Simulation summary

When C20H8I2Mn2O8S2 in #2 is calculated with rVV10, the frequency of the lowest Γ-point optical mode (negative values denote imaginary frequencies) is 38.93 cm^-1.
When YPt2B2C in I4/mmm is calculated with DFT-r2SCAN, the lattice parameter a is 3.777 Å, the unit cell dimension c is 10.81 Å, the ρ_calc is 11.05 g/cm^3, the average nearest-neighbor distance is 1.933 Å, the shortest bond length from C to its first coordination sphere is 1.473 Å and the d_max from C to its first coordination shell is 1.473 Å. Measurements on it find a = 3.79, c = 10.71 Å.
We ran TPSS on intermetallic LaPd2 in #227 and found that its formation energy from the elements is -0.77 eV/atom.
When α-quartz SiO2 in #154 is calculated with DFT-PBEsol, the calculated minimum vertical band gap is 5.991 eV. Experimentally, SiO2 (P42/mnm) has an optical gap of 8.75 eV (single crystal, 290 K, optical absorption threshold).